DFT results

| formula | symmetry | system | theory | calculated E_gap [eV] | observed |
|---|---|---|---|---|---|
| Al4SiC4 | P63mc | -1% biaxial strain in the (0001) plane | HSE06 | 1.93 | unstrained Al4SiC4 (hexagonal wurtzite-type Al4SiC4, P63mc): band gap 2.5 eV (phase modulated spectroscopic ellipsometry) |
| CaTiP2O8 | C2/m, no. 12 | +3.6% biaxial strain in the (100) plane | HSE06 | 3.99 | - |